Computed values

Q: What does PBEsol give for GeSi₃O₈ (space group P2/m) ((001) plane strained biaxially by +1%)?
A: The theoretical smallest direct gap is 3.661 eV.

Q: What does r2SCAN+rVV10 give for SnSi₄C₅ (space group I4̄m2) ((100) plane strained biaxially by -3%)?
A: The theoretical smallest direct gap is 1.072 eV.

Task: estimate the PBE+D3(BJ) result for CsCNS (space group Pnma) (-0.5% biaxial strain in the (001) plane).
Answer: theoretical smallest direct gap 4.255 eV

Q: What does GW (G₀W₀@PBE) give for monoclinic aluminum orthoniobate (space group C2/m)?
A: The theoretical smallest direct gap is 5.997 eV.

Task: estimate the PBEsol result for AlGaAs₂ (space group P3m1).
Answer: theoretical smallest direct gap 0.817 eV

Q: What does MS2 give for TlYBr₄ (space group Cmmm)?
A: The theoretical smallest direct gap is 3.139 eV.

Task: estimate the HSE06 result for ZnSn₄S₅ (space group I4/mmm).
Answer: theoretical smallest direct gap 1.133 eV

Q: What does PBE+D4 give for Ga3PAs2 (space group P3m1)?
A: The theoretical smallest direct gap is 0.717 eV.

Q: What does LAK give for ScGaN₂ (space group P4/mmm)?
A: The theoretical smallest direct gap is 0.853 eV.

Task: estimate the r2SCAN result for Al₄GaAs₄Sb (space group R3m) ((0001) plane strained biaxially by -2.4%).
Answer: theoretical smallest direct gap 0.579 eV

Task: estimate the PBE0@PBE result for rock-salt magnesium telluride.
Answer: theoretical smallest direct gap 3.578 eV
In the lab, MgTe (F-43m) shows a band gap of 3.5 eV (quoted in the Experimental column of Table 1).

Task: estimate the GW (G₀W₀@PBEsol) result for Ba2YNbO6 (space group Fm-3m).
Answer: theoretical smallest direct gap 4.573 eV
When it is measured, the band gap is 3.8 eV (powder, diffuse reflectance).

Task: estimate the HSE06 result for MoWS₃Se (space group P3m1).
Answer: theoretical smallest direct gap 2.161 eV

Q: What does rSCAN give for WCa₂TeO₈ (space group I4̄) ((100) plane strained biaxially by -3%)?
A: The theoretical smallest direct gap is 3.568 eV.

Q: What does GW (G₀W₀@PBE) give for wurtzite lithium chloride?
A: The theoretical smallest direct gap is 8.829 eV.
In the lab, LiCl (NaCl structure, Fm-3m) shows a band gap of 9.5 eV (approximate value).

Q: What does HSE06 give for scandium(III) fluoride (ScF₃) (space group P3̄m1)?
A: The theoretical smallest direct gap is 8.276 eV.